Computed values

When InSbTe3 in R3m is calculated with r²SCAN+rVV10, the density is 5.86 g/cm³, the energy above competing phases is 39 meV/atom and the cohesive energy is 2.83 eV/atom. When inverse perovskite Sr3GeO in Pnma is calculated with r²SCAN+rVV10, the density is 4.58 g/cm³, the energy above competing phases is -22 meV/atom and the cohesive energy is 4.18 eV/atom. When Mg2V2O7 in P-1 is calculated with r²SCAN, at 300 K with vibrations, the volume at 300 K with vibrations by r2SCAN is 12.26 Å³ per atom. Experiment gives Mg2V2O7 (P-1) a volume of 12.13 Å³/atom (diffraction). When Y2SiTe in R-3m is calculated with hybrid DFT (HSE06), the energy of formation is -1.28 eV per atom. We ran DFT (r2SCAN) on BeInGaSe4 in I-4 and found that its density is 5.02 g/cm³, its energy above competing phases is 2 meV/atom and its cohesive energy is 3.51 eV/atom. When Pt3Bi2Se2 in C2/m is calculated with DFT (r2SCAN), the resistivity at 300 K of a square wire 8 nm wide in r2SCAN is 93.3 μΩ cm. We ran DFT (r2SCAN) on Pd4Cu5Sb in P-1 and found that its shear modulus is 50 GPa and its Young's modulus is 136 GPa. We ran DFT (r2SCAN) on Ba2Ga3Sn in Pmm2 and found that its volume is 30.4 Å³ per atom. When galaxite (MnAl2O4) is calculated with r²SCAN+rVV10, the volume is 9.8 Å³ per atom. We ran r²SCAN, for the best-conducting or the mean polarisation on Sc6Ni2Pd in Immm (remark: above a zero of ε1 at 0.64 eV that is too damped to count) and found that its energy of the lowest plasmon for the best-conducting or the mean polarisation is 12.93 eV. When Ba5SiI4 in I4/m is calculated with DFT (r2SCAN), the volume is 43.0 Å³ per atom. We ran r²SCAN+rVV10 on CsInI2 in P21/c and found that its net moment is 0.00 μB per atom. We ran r²SCAN+rVV10 on Ag2CdSiTeSe3 in Cm and found that its bulk modulus is 48 GPa. When Ti3O(PO4)3 in P21/m is calculated with DFT (r2SCAN), the volume is 13.0 Å³ per atom. When CaNiIn4 in Cmcm is calculated with DFT (r2SCAN), the bulk modulus is 62 GPa. We ran r²SCANh on LiZnAsO4·H2O in Pna21 and found that its volume is 11.5 Å³ per atom. In experiments on LiZnAsO4·H2O (Pna21), the volume is 11.63 Å³/atom (293 K, diffraction). We ran r²SCAN, for the best-conducting or the mean polarisation on Sc5Bi2 in Cmcm (remark: above a zero of ε1 at 0.66 eV that is too damped to count) and found that its energy of the lowest plasmon for the best-conducting or the mean polarisation is 13.93 eV. We ran DFT (r2SCAN) on a (2-1-11) slab of Mg2In7 in P-31m and found that its surface energy is 0.37 J/m². We ran DFT (r2SCAN) on CaMg2N2 in P-3m1 and found that its lattice thermal conductivity along a at 300 K by the Boltzmann equation in r2SCAN is 16.29 W/(m K), its lattice thermal conductivity along b at 300 K by the Boltzmann equation in r2SCAN is 16.29 W/(m K), its lattice thermal conductivity along c at 300 K by the Boltzmann equation in r2SCAN is 12.82 W/(m K), its free path beyond which half of the heat is carried at 300 K by the Boltzmann equation in r2SCAN is 25.9 nm, its mean lattice thermal conductivity with one isotope of each element at 300 K by the Boltzmann equation in r2SCAN is 15.56 W/(m K) and its share of the heat-carrying phonons' scattering that is by four-phonon collisions at 300 K by the Boltzmann equation in r2SCAN is 6.7 %. We ran r²SCAN, at 300 K with vibrations on YRuO4 in P21/c and found that its volume at 300 K with vibrations by r2SCAN is 12.07 Å³ per atom. We ran rev-vdW-DF2 on Sb2Te2S in R-3m and found that its net moment is 0.00 μB per atom. When Mg2CdIn5 in Pbam is calculated with isotropic Eliashberg theory in r²SCAN, the superconducting temperature by isotropic Eliashberg theory in r2SCAN, with any correction for spin-orbit coupling is 1.9 K. We ran r²SCAN+rVV10 on PdTeBr2 in P-1 and found that its lattice thermal conductivity along a at 300 K by the Boltzmann equation in r2SCAN is 1.98 W/(m K), its lattice thermal conductivity along b at 300 K by the Boltzmann equation in r2SCAN is 2.07 W/(m K), its lattice thermal conductivity along c at 300 K by the Boltzmann equation in r2SCAN is 0.87 W/(m K), its free path beyond which half of the heat is carried at 300 K by the Boltzmann equation in r2SCAN is 14.5 nm, its mean lattice thermal conductivity with one isotope of each element at 300 K by the Boltzmann equation in r2SCAN is 1.63 W/(m K) and its share of the heat-carrying phonons' scattering that is by four-phonon collisions at 300 K by the Boltzmann equation in r2SCAN is 10.0 %. We ran r²SCAN+rVV10 on Ca3AlSb3 in Pnma and found that its density is 4.15 g/cm³, its energy above competing phases is -13 meV/atom and its cohesive energy is 3.70 eV/atom. In the lab, it shows a density of 4.14 g/cm³ (theoretical density from unit cell).